Task: estimate the r²SCAN result for neutral Co on the Sn site (Co_{Sn}) in SnPt6Co (P4/mmm) (32-atom cell, from the pure elements).
Answer: formation energy 1.15 eV

Task: estimate the HSE06 result for In at the Al position (In_{Al}) (site 3 of 4) in Al5Ni2Ti (P2/m) (1 in 20).
Answer: average DOS within approximately ±0.4 eV of the Fermi level 0.414 states/eV per atom

Q: What does SevenNet-0 (machine-learned potential) give for tetragonal SnO (remark: doubtful: it includes the strain energy of another functional's geometry)?
A: The enthalpy of formation is -1.30 eV per atom.
Experiment gives it a formation enthalpy of -286 kJ/mol (tetragonal).

Q: What does AM05 give for a neutral Zn vacancy defect (Vac_{Zn}) (site 2 of 3) in Zn3Cd2MgTe6 (Pmm2) (24-atom cell)?
A: The calculated electronic gap between occupied and empty levels is 0.000 eV.

Q: What does r2SCAN+SOC give for Au at the Li position (Au_{Li}) in Sn4IrLi (Fmmm) (1 in 4) (remark: doubtful: it includes the strain energy of another functional's geometry)?
A: The substitution energy is 1.37 eV.

Task: estimate the EV93 result for the (11-20) surface of TlCrOsO6 (P312) (5.1 Å film).
Answer: IP 5.71 eV

Task: estimate the PBEsol result for neutral Rh on the Ni site (Rh_{Ni}) in NiRh3Mg4 (R-3m) (32-atom cell).
Answer: average DOS within approximately ±0.4 eV of the Fermi level 0.679 states/eV per atom

Task: estimate the r²SCAN result for a neutral N interstitial in ZrTiV2Si8 (P1) (36-atom cell, from the pure elements).
Answer: formation energy 0.41 eV

Q: What does HSE06 give for ZnO (Pnma)?
A: The calculated smallest direct gap is 2.545 eV.
Experiment gives ZnO (P63mc) a band gap of 3.4 eV.

Task: estimate the LDA result for Te at the Cu position (Te_{Cu}) in Cu2AgPS4 (Pmn21) (1 in 8) (remark: doubtful: the moment doesn't fit the electron count, so bands are partly filled on this k-mesh).
Answer: total spin moment ms of the cell 0.866 μB and max. atomic spin moment ms 0.337 μB

Q: What does r²SCAN give for Sb at the Ti position (Sb_{Ti}) in Ti4O5 (I4/m) (1 in 16)?
A: The average DOS within approximately ±0.4 eV of the Fermi level is 0.422 states/eV per atom.

Q: What does r²SCAN give for AlCdAgTe3 (Cm)?
A: The electron band mass is 0.13 m0.